Simulation summary

- ordered CdS₀.₆₂₅Se₀.₁₂₅Te₀.₂₅ [Pmm2, orthorhombic]: DFT (r2SCAN) a 4.320 Å, b-axis lattice constant 8.643 Å, unit-cell parameter c 12.02 Å
- strontium pyrovanadate [C2/m, monoclinic], niobium-on-vanadium substitution, site fraction 1/6: HSE12s calculated widest DOS gap near the Fermi level E_F 5.355 eV, calculated energy of the lowest unoccupied state relative to the highest occupied state 5.355 eV [measured: undoped Sr2V2O7 (P-1): band gap = 2.97 eV (powder, UV-visible absorption edge)]
- Zr₅TiC₆ [P1̄, triclinic]: DFT (r2SCAN) N(E) within ~0.4 eV of E_F 0.139 states/eV per atom
- BaNiSi (100) surface [P4/nmm, tetragonal], 12.0-Å-thick slab: DFT-PBEsol surface energy γ 0.84 J m-2
- MnPt₂Al (110) surface [P4/mmm, tetragonal], 4.0-Å-thick slab: DFT-PBEsol (remark: not the ground state) surface energy γ 1.90 J m-2
- MoAl4 [Cm]: DFT-PBEsol N(E) within ~0.4 eV of E_F 0.361 states/eV per atom
- ordered Hg₀.₅Zn₀.₅Se₀.₅Te₀.₅ [P3m1, trigonal], neutral zinc vacancy (next to 3 Se and 1 Te), 32-atom host supercell: hybrid DFT (HSE06) calculated widest DOS gap near the Fermi level E_F 0.723 eV, calculated energy of the lowest unoccupied state relative to the highest occupied state 0.000 eV
- SnGe₁₁ [C222, orthorhombic], neutral germanium vacancy (site 4 of 5), 24-atom host supercell: DFT (LDA) N(E) within ~0.4 eV of E_F 0.259 states/eV per atom
- Ti₂MoRu [P4/mmm, tetragonal], neutral ruthenium vacancy, 32-atom simulation cell, with respect to the elemental phases: DFT-PBEsol E_f 3.24 eV
- Ba₉SrCa₂ [P4/mmm, tetragonal], neutral strontium on the barium site (site 2 of 4), 24-atom host supercell: DFT-PBEsol N(E) within ~0.4 eV of E_F 1.384 states/eV per atom
- V₂WSi₂ (100) surface [P4/mbm, tetragonal], 12.9-Å-thick slab: hybrid DFT (HSE06) N(E) within ~0.2 eV of E_F 0.312 states/eV per atom
- ordered Ta₀.₆₂₅Nb₀.₃₇₅C [P4/mmm, tetragonal], lead-on-tantalum substitution (site 2 of 2), site fraction 1/10: DFT (r2SCAN) substitution energy 7.86 eV
- AuAsTe [Pca21], neutral Au-on-As antisite, 24-atom cell: rVV10 N(E) within ~0.4 eV of E_F 0.315 states/eV per atom
- SrMg₂H₆ (101̄1) surface [P3̄1m, trigonal], 10.0-Å-thick slab: hybrid DFT (HSE06) (remark: doubtful: the run may have ended in a false, metastable or unconverged electronic or spin state) EA 1.83 eV
- Cd₂HgSSe₂ (100) surface [I4̄m2, tetragonal], 8.5-Å-thick slab: DFT-PBEsol EA 4.58 eV
- NbSi₂C₃ [Imm2, orthorhombic]: DFT (r2SCAN) a 3.126 Å, b-axis lattice constant 9.756 Å, unit-cell parameter c 4.546 Å, density 4.434 g/cm^3, average distance from each atom to its closest neighbor 1.925 Å, minimum nearest-neighbour distance 1.888 Å
- Y₄GeBiTe₂ [P2/m, monoclinic]: PET-MAD-S 1.6 (machine-learned potential) arithmetic mean of the Voigt and Reuss shear moduli 33.91 GPa, Young's modulus (Voigt–Reuss–Hill average) 83.87 GPa, highest zone-center phonon frequency of the computed cell 183.2 cm⁻¹, Poisson's ratio from the Hill-averaged bulk and shear moduli 0.236, longitudinal sound velocity v_l (polycrystalline) 3.942 km s⁻¹, aggregate shear-wave velocity V_S 2.316 km s⁻¹
- Zr3S2Te3Se [P1]: r2SCAN+D3(BJ) mean interatomic distance between tellurium and its 3 nearest neighbouring atoms 2.911 Å
- 2H-YCuO2 [P63/mmc], Li substituting for Cu, 1 in 8: r2SCAN+D3(BJ) (remark: doubtful: it includes the strain energy of another functional's geometry) substitution energy -2.09 eV
- Ti₂MoAl₅ [P4/mmm, tetragonal], neutral molybdenum on the titanium site (site 2 of 2), 32-atom host supercell: DFT (LDA) N(E) within ~0.4 eV of E_F 0.701 states/eV per atom
- Cu2ZnSnS4 [I-4], Ga substituting for Cu (site 1 of 2), 1 in 10: r2SCAN+SOC substitution energy 1.25 eV
- ordered CdS₀.₅Se₀.₅ [I4̄2d, tetragonal]: hybrid DFT (HSE06) calculated VBM–CBM gap 1.74 eV
- AgVF₆ [C2/m, monoclinic], neutral hydrogen at an interstitial site, 32-atom simulation cell, with respect to the elemental phases: mBEEF (remark: doubtful: it includes the strain energy of another functional's geometry) E_f -0.39 eV
- Pd₈AuIn₂ [Immm, orthorhombic]: PET-OMat-S (machine-learned potential) lowest optical phonon frequency at Γ (imaginary shown as negative) 48.11 cm⁻¹